r²SCAN gives trigonal Cs₂TiF₆ (P3̄m1) (+2.4% uniaxial strain parallel to [11̄00]) a lattice constant a of 6.305 Å, a lattice constant c of 4.917 Å, a density of 4.265 g/cm³, a mean distance to the nearest neighbour of 2.159 Å, a shortest distance from F to its first shell of neighbours of 1.884 Å and a longest distance from F to its first shell of neighbours of 1.887 Å. Experimentally, unstrained Cs2TiF6 (P-3m1) has a = 6.213, c = 5.004 Å (295 K, diffraction) and a density of 4.1 g/cm³.
GGA-PBEsol predicts that orthorhombic B₄NP₂As (Amm2) (at a pressure of 8 GPa) has a lattice constant a of 3.062 Å, a lattice constant b of 6.153 Å, a lattice constant c of 8.654 Å, a density of 3.954 g/cm³, a mean distance to the nearest neighbour of 1.767 Å and a shortest distance from As to its first shell of neighbours of 1.917 Å.